DFT results

- HYO2 (No. 31): WC volume 11.2 Å3/atom
- ZrSnSe3Te, sheet, +1.5% biaxial strain in its plane: r²SCAN+rVV10+SOC (remark: doubtful) electron work function 5.57 eV
- CsRbSnF6 (P3m1), -1% biaxial strain in the (10-10) plane: GGA-PBEsol (remark: doubtful) hole effective mass (harmonic mean over directions) 8.551 m₀
- TiSi3O8 (No. 143): HSE calculated VBM–CBM gap 5.99 eV
- Li3TaSe2Te2 (No. 8): MACE-MPA-0 (machine-learned potential) total energy with respect to the Cmm2-ordered phase 0.000 meV atom⁻¹
- Ti3CuAl2 (No. 10): MACE-MPA-0 (machine-learned potential) (remark: without LO-TO splitting) ω_max(Γ) 316 1/cm
- calcium carbonate (CaCO3) (No. 62), -0.8% biaxial strain in the (001) plane: r²SCAN lattice parameter along the a axis 6.549 Å, length of lattice vector b 8.449 Å, cell length c 4.499 Å, density ρ 2.671 g cm⁻³, average nearest-neighbor distance ⟨dNN⟩ 1.503 Å, shortest C–neighbor distance in the first coordination shell 1.284 Å; vs experimental value: CaCO3 (Pnma): a = 5.742, b = 4.961, c = 7.97 Å (diffraction, on the paper's own axes); unstrained CaCO3 (aragonite, Pnma): density 2.95 g/cm³ (from specific gravity)
- NbW2 (No. 139): revTPSS volume 16.2 Å3/atom